Calculated properties

compound	space group	case	method	remark	result	expt.
ordered Al0.5Sc0.25In0.25N	P2/m	-	DFT (LDA)	-	V/N 9.9 Å3/atom	-
ordered W0.25Mo0.75S2	Cm	uniaxial strain ∥ [001]: +1.5%, transverse dimensions constant	GFN1-xTB (tight binding)	doubtful: it relaxed to a cell whose proportions differ from the given one's by over 8%	theoretical smallest direct gap 1.195 eV	-
NiPdCo2Ge4	Pm	biaxial ε_∥ = +0.75%, (001) plane	PET-MAD-S 1.6 (machine-learned potential)	-	energy difference ΔE with respect to the unstrained lattice 3.120 meV/atom; half-trace of the in-plane stress tensor (compression negative) 1.470 GPa	-
ordered MoSe1.5Te0.5	P3m1	biaxial ε_∥ = -0.8%, (0001) plane	PET-MAD-S 1.6+D3(BJ) (machine-learned potential)	-	energy difference ΔE with respect to the unstrained lattice 1.357 meV/atom; half-trace of the in-plane stress tensor (compression negative) -1.291 GPa	-
TaAs	P-6m2	-	optB88-vdW	-	frequency of the lowest Γ-point optical mode (negative values denote imaginary frequencies) 231.7 cm⁻¹	-
BaS	P63/mmc	initially NiAs-type	DFT-PBEsol	-	relative energy (rocksalt phase = 0) 103.5 meV/atom	-
ordered Ge0.25Si0.75O2	C2/m	biaxial ε_∥ = -1.6%, (001) plane	DFT-PBE	-	theoretical smallest direct gap 4.238 eV	-
NbN	P63mc	-	DFT-PBE	-	V/N 13.3 Å3/atom	NbN (Fm-3m): volume 10.52 Å³/atom (diffraction)
Hg2Th	P63/mmc	biaxial ε_∥ = -1.2%, (10-10) plane	MACE-MPA-0 (machine-learned potential)	-	frequency of the lowest Γ-point optical mode (negative values denote imaginary frequencies) 43.12 cm⁻¹	-
Sn2Mn2O7	Fd-3m	-	PBE+U	-	ΔE_f -1.78 eV/atom	-
La2ScAlO6	P4/mmm	at 4 GPa	DFT-r2SCAN	-	average electron effective mass 0.58 m_0	-
HfWC2	Pmm2	on the lattice of TaWC2	DFT-r2SCAN	-	theoretical energy band gap 0.00 eV	-
Nb4TaZrN6	P3m1	biaxial ε_∥ = +1.5%, (0001) plane	DFT-PBEsol	-	relative change in the (0001) interplanar spacing -0.772 %	-
Sc2CN	P4/mmm	-	DFT-PBE	-	density of states N(E) averaged over approximately E_F ± 0.2 eV 0.443 states/eV per atom; average Fermi velocity 5.217 10⁵ m/s	-
LaY2LuO6	Cm	+1.5% biaxial strain in the (100) plane, other dimensions held	MACE-MPA-0 (machine-learned potential)	-	energy difference ΔE with respect to the unstrained lattice 6.617 meV/atom; half-trace of the in-plane stress tensor (compression negative) 4.676 GPa	-
β-CuCl	-	-1.6% strain applied along the [1-100] axis	GFN1-xTB (tight binding)	without LO-TO splitting	highest-frequency Γ mode without LO–TO splitting 257 cm⁻¹	unstrained CuCl (F-43m): highest zone-centre phonon 166 cm⁻¹ (4.2 K, inelastic neutron scattering)
Zn5MgO6	P31m	(0001) in-plane biaxial strain of -2.25%, no out-of-plane cell relaxation	optB88-vdW	-	hole conductivity effective mass (directional harmonic mean) 0.605 m_0	-
InNaF4	R-3m	-	HSE06@PBE	-	theoretical smallest direct gap 6.618 eV	-
ZnBe3O4	Amm2	sheared by +2.4% between the [001] and [010] axes	DFT-HSE06	-	theoretical energy band gap 5.53 eV	-
LaCa2SiP	P4mm	-	PBEsol+D3(BJ)	-	density of states N(E) averaged over approximately E_F ± 0.2 eV 0.363 states/eV per atom	-
CoTiSr2O6	P4/mmm	+4.5% strain applied along the [001] axis	DFT-PBEsol	-	cell length a 5.315 Å; cell parameter along the c axis 4.031 Å; volumetric mass density 5.512 g/cm3; avg. NN distance r_NN 2.047 Å; min. Sr–1NN distance 2.658 Å; distance from strontium to the furthest atom in its first coordination sphere 2.756 Å	-
Sc5N4P	C2/m	-1.5% strain applied along the [010] axis	DFT-PBE	-	V/N 12.9 Å3/atom	-
AlMgSe2I	P2/m	sheared by +5.4% between the [001] and [010] axes	DFT-PBEsol	-	energy difference ΔE with respect to the unstrained lattice 2.840 meV/atom; τ_shear 0.634 GPa	-
In2GaP2Sb	Imm2	on the lattice of In2GaAs2Sb	DFT-PBEsol	-	frequency of the lowest Γ-point optical mode (negative values denote imaginary frequencies) 62.91 cm⁻¹	-
Ni	Fd-3m	-	DFT (LDA)	doubtful	V/N 10.5 Å3/atom	Ni (Fm-3m): volume 10.94 Å³/atom (293 K, diffraction)
ordered AlTa0.5Nb0.5O4	C2/m	in the V2TaNbO8 lattice	DFT-PBE	-	avg. NN distance r_NN 1.992 Å; average of the 6 shortest interatomic distances from the Al site 1.999 Å	-
Ti5SiN8	F-43m	-	SevenNet-0+D3(BJ) (machine-learned potential)	-	frequency of the lowest Γ-point optical mode (negative values denote imaginary frequencies) 79.66 cm⁻¹	-
SnCdSi2O7	C2	-	SevenNet-0 (machine-learned potential)	-	ΔE_f -2.21 eV/atom	-
Hf2TiGeO8	P2	-0.75% uniaxial strain along [001]	DFT-PBEsol	-	energy difference ΔE with respect to the unstrained lattice 0.264 meV/atom; longitudinal stress in uniaxial tension (+) or compression (−) -0.802 GPa	-
BiLiO3	R-3c	-	PBE0@PBE	-	theoretical energy band gap 2.38 eV	BiLiO3 (Pccn): optical gap 1.7 eV (diffuse reflectance)
Hg3SO6	P3121	-	r²SCAN+D3(BJ)	-	average electron effective mass 0.34 m_0	-
Pt6FeMn	P4/mmm	-	PET-OMat-S (machine-learned potential)	-	ΔE_f -0.29 eV/atom	-